Simulation summary

Task: estimate the r2SCAN result for Na2ScSbS4 (P2/m).
Answer: volume 21.5 Å³ per atom

Q: What does TM give for TlScF₆ (R3̄)?
A: The volume is 14.2 Å³ per atom.

Q: What does r2SCAN give for LaBiO₃ (R3̄) (P = 2 GPa)?
A: The volume is 16.7 Å³ per atom.

Q: What does r²SCAN+SOC give for ordered PbZnS₀.₅TeSe₀.₅ (Pm)?
A: The volume is 29.4 Å³ per atom.

Task: estimate the PET-MAD-S 1.6 (machine-learned potential) result for cristobalite-type PNO (I2₁2₁2₁) (-1% isotropic strain within the (010) plane).
Answer: volume 12.2 Å³ per atom

Q: What does r2SCAN give for Pd3AuZn4 (P4/mmm)?
A: The volume is 14.4 Å³ per atom.

Task: estimate the HSE06 result for BaScSn (P4/nmm).
Answer: volume 34.2 Å³ per atom

Task: estimate the r²SCAN+SOC result for La6Tl4AlGa (C2/m).
Answer: volume 30.0 Å³ per atom

Task: estimate the PBEsol result for Cd₅ZnSeS₃Te₂ (Cm).
Answer: volume 27.2 Å³ per atom

Task: estimate the HSE06 result for VMnGa (I4mm).
Answer: volume 12.4 Å³ per atom

Task: estimate the PBEsol result for Sr₂AuAs (Fm3̄m).
Answer: volume 26.6 Å³ per atom

Q: What does r2SCAN give for KLaO₂ (R3̄m) (P = 7.5 GPa)?
A: The volume is 16.9 Å³ per atom.
As measured, KLaO2 (R-3m) at ambient pressure has a volume of 18.49 Å³/atom (diffraction).